Computed values

tetragonal Mg4ZnO5 (I4/m, #87), (110) surface plane, 18.9 Å slab by GGA-PBEsol => calculated band gap 2.52 eV
monoclinic Ga4TeSe3 (P2/m, #10) by HSE06@PBE => calculated band gap 1.38 eV
wurtzite InP (P63mc) by HSE06@PBE => calculated band gap 1.33 eV [experimental value: InP (P63mc): band gap = 1.42 eV (nanostructure, 300 K, photoluminescence)]
trigonal CaMg2Sb2 (P-3m1, #164) by GGA-PBE => calculated band gap 0.80 eV
BaCdPF (P4/nmm) by r²SCAN => calculated band gap 1.45 eV
B1 aluminum nitride by r²SCAN => calculated band gap 5.44 eV [experimental value: AlN (wurtzite, P63mc): band gap = 6.1 eV (0 K)]
ZnO (P42/mnm), (100) surface, 11.1 Å film by PBE0@PBE => calculated band gap 3.55 eV [experimental value: bulk ZnO (wurtzite, P63mc): band gap = 3.37 eV]
rock-salt RbH (Fm-3m), (110) surface, 4.2 Å film by PBE+D4 => calculated band gap 2.33 eV [experimental value: bulk RbH (Fm-3m): band gap = 4.91 eV (powder, optical transmission)]
trigonal tellurium, (0001) surface plane, 4.0 Å slab by HSE => calculated band gap 0.00 eV [experimental value: bulk Te (P3121): band gap = 0.33 eV (0 K)]
InGaS2 (R3m), sheet, 4 layers by r2SCAN+rVV10 => calculated band gap 1.05 eV
hexagonal WS2 (tungsten disulphide) (P63/mmc, #194), 2D slab, 4-layer stack by HSE06@PBE => calculated band gap 1.53 eV [experimental value: WS2 (single layer 1H, P63/mmc): band gap = 2.4 eV (monolayer, film)]
orthorhombic HfSiTe4 (Cmc21, #36), (110) surface plane, 7.6 Å slab by HSE => calculated band gap 0.89 eV
B1 zirconium monocarbide, (110) surface plane, 8.3 Å slab by optB86b-vdW => calculated band gap 0.00 eV
orthorhombic PtSi (Pnma), (001) surface, 6.0 Å film by GGA-PBEsol => calculated band gap 0.00 eV [experimental value: bulk PtSi (B31, Pnma): band gap = 0 eV (a metal, no gap)]
monoclinic Mo2TeS3 (Cm, #8), 2D slab, 1-layer by PBE0@PBE => calculated band gap 2.66 eV
orthorhombic ZrO2 (zirconium dioxide) (Pca21, #29) by GGA-PBE => calculated band gap 3.86 eV [experimental value: ZrO2 (phase not stated): band gap = 5.8 eV]
cubic Si3C5 (P-43m, #215) by GW (G0W0@PBE) => calculated band gap 2.01 eV
SnBiSbTe4 (R3m), sheet, 2 layers by r²SCAN => calculated band gap 0.60 eV
monoclinic SnPbSi4Ge6 (Pm, #6) by r²SCAN => calculated band gap 0.17 eV
Sb2Se3 (Pnma), sheet, 2 layers by HSEsol => calculated band gap 1.19 eV [experimental value: bulk Sb2Se3 (orthorhombic, Pnma): band gap = 1.2 eV]
rhombohedral PbMgSeTe (R3m, #160), (11-20) surface plane, 8.5 Å slab by HSE => calculated band gap 2.20 eV
SnSb2Se2Te2 (R3m), sheet, 1 layer by rev-vdW-DF2 => calculated band gap 0.21 eV
stishovite (silicon dioxide), (001) surface plane, 9.4 Å slab by HSE06@PBE => calculated band gap 4.49 eV [experimental value: bulk SiO2 (P42/mnm): optical gap = 8.75 eV (single crystal, 290 K, optical absorption threshold)]
monoclinic AgInCl4 (C2/m, #12) by PBE+D3(BJ) => calculated band gap 1.77 eV